YCuS2 (C2/m) by r²SCAN -> volume per atom 21 A^3/atom; vs experimental value: YCuS2 (Pnma): volume 21.06 Å³/atom (diffraction)
Ga2SSe2 (P-3m1) by HSE12 -> calculated direct band gap 1.309 eV
PbTi2SnO6 (Amm2) by PBEsol -> calculated bandgap energy 1.2 eV
C2H6Zn (P21/c), at p = 8 GPa by r2SCAN+D3(BJ) -> calculated direct band gap 4.921 eV
CaSnCl4 (C2/m), +2.4% biaxial strain parallel to (100) by HSE06 -> calculated bandgap energy 3.8 eV
Zn2Hg3S2Te3 (Imm2), at p = 6 GPa by WC -> DOS within ~0.2 eV of E_F 0.333 states/eV per atom
MoZrTi2O8 (P422), at p = 1.5 GPa by PBEsol -> volume per atom 10 A^3/atom
Co3P2O8 (Cmce) by HSE06 -> total magnetic moment per atom 0.7 Bohr magnetons per atom
C4H8N10O8 (P-1) by rVV10 -> volume per atom 10 A^3/atom; vs experimental value: volume 9.79 Å³/atom (296 K, diffraction)
GeIrF6 (P3) by SevenNet-0 (machine-learned potential) (remark: doubtful: the cells may differ in a second way, such as a distortion that only some of them made, so their differences needn't come from the stated change) -> energy per atom referenced to the R-3 atomic arrangement 2.046 meV atom⁻¹
Cr3Al2C2 (Cmmm) by PBEsol (remark: not the ground state) -> ρ 5.181 g cm⁻³, nearest-neighbor distance averaged over all atoms 2.104 Å, a 2.751 Å, lattice constant b 19.64 Å, c 2.775 Å, mean bond length between the C site and its 2 nearest neighbours 1.960 Å
Ba2TiSnO6 (P4/mmm) by HSE06 -> calculated bandgap energy 3.3 eV